Simulation summary

At the PBE level, MnP-type platinum monogermanide (uniaxial strain ∥ [010]: +1%) shows a longest Pt bond length in the first coordination shell of 3.037 angstrom and an average transverse strain of -0.360 %.
At the r2SCAN level, PbTeO3 (P21/m) (-2% uniaxial strain along [010]) shows an average electron effective mass of 1.44 m₀.
According to HSE06, Hf2ZrPb3O9 (P4/mmm) (in the Ba3ZrHf2O9 lattice) has a calculated Eg of 3.49 eV.
According to PBEsol, beta-Fe2PO5 (I41/amd) (+1% [110] uniaxial strain, lateral dimensions fixed) has a DOS within ~0.4 eV of EF of 0.532 states/eV per atom, a largest local spin magnetic moment μ_spin of 3.551 μB, a strain energy per atom of 0.970 meV per atom and a uniaxial stress (tension positive) of 2.757 GPa. Experimentally, unstrained Fe2PO5 (Pnma) has an ordered moment of 4.22 μB (for Fe, the larger of two iron sites, at 12.1 K).
According to PW91, an atomically thin sheet of germanium monophosphide (-2.4% in-plane biaxial strain) has a calculated minimum direct band gap of 1.722 eV.
According to LDA, Al4Ni2CoRu (R-3m) has a DOS within ~0.2 eV of EF of 0.672 states/eV per atom and a largest local spin magnetic moment μ_spin of 0.001 μB.
At the PBE level, a sheet of Ga2Se2Te (on the lattice of Sb2Se2Te) (remark: doubtful) shows a vacuum work function of 5.89 eV.
According to PBEsol, Pb3La5C (P63/mcm) has a lowest zone-centre optic mode frequency (negative when imaginary) of -31.85 1/cm.
According to r2SCAN, Ni4PtCo4Fe3 (Pmm2) has a total magnetic moment per atom of 1.57 μB per atom.
At the PET-OMat-S (machine-learned potential) level, PbHgTe2 (R-3m) shows a lowest zone-centre optic mode frequency (negative when imaginary) of 26.07 1/cm.
According to PET-OMAD-S+D3(BJ) (machine-learned potential), ZrPCl (P3m1) ((0001) biaxial strain, ε = -1.2%) has a V/N of 21.1 Å3/atom.
According to PBEsol, Sn2CuCoTa2 (P3m1) has a heat of formation of -0.01 eV atom⁻¹.
According to PBE+D3(BJ), ZnSiN2 (R3m) has a directional harmonic mean hole mass ⟨1/mh*⟩⁻¹ of 0.647 m₀.
According to LDA, Cu6RhIr (P-6m2) (at a pressure of 8 GPa) has a V/N of 11.3 Å3/atom.
According to MACE-MPA-0 (machine-learned potential), GaInNAs (P3m1) (uniaxial strain ∥ [11-20]: +1.2%) has a strain energy per atom of 0.588 meV per atom and a uniaxial stress (tension positive) of 0.804 GPa.
At the PBEsol level, 4H-carborundum (+1% biaxial strain parallel to (10-10), zero out-of-plane strain) (remark: without LO-TO splitting) shows a highest Γ-point phonon frequency of 883 1/cm. In experiments on unstrained SiC (3-layer polytype, F-43m), the highest zone-centre phonon is 795 cm⁻¹ (Raman).
According to PBE+D3(BJ), MoTaS2Te2 (P-6m2) has a heat of formation of -0.71 eV atom⁻¹.
According to mBJ, ordered Hf0.5Zr0.5SiO4 (I-4m2) ((001) biaxial strain, ε = +1.5%) has a calculated minimum direct band gap of 6.088 eV.
According to PBE, Mg2Co2Cd3 (P63/mmc) has a unit-cell parameter a of 8.140 angstrom and a c of 8.885 angstrom.
According to PBE+D3(BJ), AlGaZnO4 (Imma) (+2.4% biaxial strain parallel to (001), zero out-of-plane strain) has a calculated Eg of 2.89 eV.
At the PBEsol level, magnesia (F-43m) shows a calculated minimum direct band gap of 3.516 eV. Measurements on MgO (magnesia, Fm-3m) find a band gap of 7.8 eV.
According to PBEsol, ordered ScGa0.5Al0.5O3 (Cm) has a heat of formation of -2.99 eV atom⁻¹.
At the PBE level, La2CaMoO6 (R-3) shows a total magnetic moment per atom of 0.20 μB per atom.
At the PBEsol level, ordered Ge0.2Si0.8C (R3m) (in the SnSi4C5 lattice) shows a mean NN distance of 1.940 angstrom and a mean distance between the germanium site and the 4 closest atoms of 1.987 angstrom.